Simulation summary

GGA-PBEsol predicts that zinc-blende BN (under uniaxial strain of +2% in the [001] direction) has an energy relative to the unstrained structure of 5.155 meV atom⁻¹ and a tension-positive uniaxial stress of 14.51 GPa. HISS predicts that GeSi3 (P2/m) (-1% biaxial strain in the (010) plane) has a computed bandgap energy of 0.93 eV. HSE predicts that monoclinic wolframite-type WCuO₄ (+3% (010) biaxial strain, out-of-plane dimension fixed) (remark: not the ground state) has a highest spin moment of any atom of 0.792 μB. When unstrained WCuO4 (P-1) is measured, the ordered moment is 0.67 μB (for Cu). PET-OMat-S (machine-learned potential) predicts that In₂AlGa₂N₅ (R3m, no. 160) has a lowest zone-center optical phonon frequency (negative if imaginary) of 61.74 cm-1. vdW-DF-cx gives Zr6CuIn (Pm-3) a density of states within about 0.2 eV of the Fermi energy of 0.888 states/eV per atom. PET-OMAD-S (machine-learned potential) predicts that RuCuSc₂ (P4/mmm, no. 123) has a V/N of 16.1 Å³/atom. LAK gives GeSb (Fm-3m) a V/N of 25.6 Å³/atom. DSH+SOC gives Cd4SSeTe2 (R3m) (-0.5% biaxial strain in the (0001) plane) a computed smallest direct gap of 0.878 eV.